DFT results

rock-salt HfC (No. 225), +2.25% shear, axes [001] and [110] / LDA / calculated band gap 0.00 eV
rhombohedral LiAsF6 (No. 148), (10-10) plane strained biaxially by +1% / PBE / calculated band gap 4.98 eV
cubic FeSi (No. 198), lattice fixed to that of RuSi / optB86b-vdW / calculated band gap 0.00 eV; vs measured: unstrained FeSi (cubic B20, P213): band gap = 0.07 eV (single crystal, infrared reflectivity)
monoclinic Ge4SSeTe2 (No. 6) / TASK / calculated band gap 0.25 eV